## GdMgBO4 [Pnma, orthorhombic]
DFT (r2SCAN) results
shear modulus: 67 GPa
Young's modulus: 172 GPa

## Ti2MnCu2Cd2 [I4/mmm, tetragonal]
DFT (r2SCAN) results
volume: 15.2 Å³ per atom

## RbRh4Ge3 [P4/mmm, tetragonal]
r2SCAN+rVV10 results
magnetic moment: 0.00 μB per atom

## magnesite (magnesium carbonate) [R-3c, rhombohedral]
G0W0@r2SCAN results
calculated band gap by G0W0: 9.16 eV

## Cd2Hf5N4 [P6_3/mmc, hexagonal]
DFT (r2SCAN) results
volume: 14.3 Å³ per atom

## K2Sc6Te9 [P-62m]
DFT-PBEsol results
phonon-limited resistivity at 300 K along the best direction: 43.06 μΩ cm
ratio of the highest to the lowest resistivity by direction: 12.01
phonon-limited resistivity at 77 K by Ziman's formula: 10.23 μΩ cm
rise of the phonon-limited resistivity with temperature at 300 K: 0.359 % per K
Drude lifetime of the electrons at 300 K: 16.3 fs
plasma energy in PBEsol: 2.20 eV

## α-Bi2O3 [P21/c]
r2SCANh results
volume: 16.7 Å³ per atom
experimental value: volume = 16.47 Å³/atom (diffraction)

## Ni7CuGeSi3 [Pm, monoclinic]
DFT (r2SCAN) results
volume: 11.0 Å³ per atom

## Ba2MgZn3As4 [P4_2/mcm, tetragonal]
r2SCAN+rVV10 results
formation energy: -0.90 eV per atom

## KBaScPoO6 [R-3m, rhombohedral]
DFT (r2SCAN) results
energy of a vacancy of O in a face: 1.16 eV

## V3O [C2/m, monoclinic], (40-1) face
DFT-PBEsol results
work function: 3.74 eV

## KZr2O2N [P-3m1]
DFT-PBEsol results
formation energy: -2.37 eV per atom

## Sc3GeSe2 [Immm, orthorhombic]
DFT (r2SCAN) results
bulk modulus: 84 GPa

## Sr3HgIn8I32 [C2/m, monoclinic]
optB86b-vdW results
volume: 43.9 Å³ per atom

## SrCaSc2Sb2S2 [I4/mmm]
DFT (r2SCAN) results
magnetic moment: 0.00 μB per atom

## Ta2NbAl3B12 [P6/mmm, hexagonal], interstitial H (H_i)
DFT (r2SCAN) results
remark: in a cell of 18 atoms
binding energy of one added H atom: -1.87 eV
volume that one added H atom takes up: 3.8 Å³

## chalcopyrite silver gallium telluride, interstitial H (H_i)
the study of a defect (r2SCAN+rVV10, against HSE06's band edges) results
defect's formation energy in mid-gap, under the growth that favours it: 1.90 eV

## Sn7Ge15IrO44(PO4) [P1, triclinic]
r2SCANh results
volume: 13.0 Å³ per atom

## Rb6Mg5Br2Cl14 [I4mm, tetragonal]
r2SCAN+rVV10 results
density: 3.03 g/cm³
energy above competing phases: 23 meV/atom
cohesive energy: 3.53 eV/atom

## In4SnBi2Te [I-42m]
r2SCAN+rVV10 results
density: 6.32 g/cm³
energy above competing phases: 12 meV/atom
cohesive energy: 2.82 eV/atom
states at Fermi level: 0.00 per eV per atom

## MgAl2Te4 [R-3m, rhombohedral]
optB88-vdW results
formation energy: -0.60 eV per atom

## LiZn2Be2AlS6 [Pna21]
DFT (r2SCAN) results
electrons' distance to the next band at their edge: 0.11 eV
holes' least distance to the next band, among the states near their edge: 0.00 eV
hole mass in the lightest direction: 1.25 mₑ
hole mass in the heaviest direction: 1.75 mₑ
distance from the holes' edge to the other spin's: 0.00 eV
holes' distance to the next band at their edge: 0.01 eV

## HgMo2Se4 [P-3m1]
DFT (r2SCAN) results
volume: 22.7 Å³ per atom

## Sc2Pt [Pnma, orthorhombic], (102) face
DFT (r2SCAN) results
surface energy: 1.43 J/m²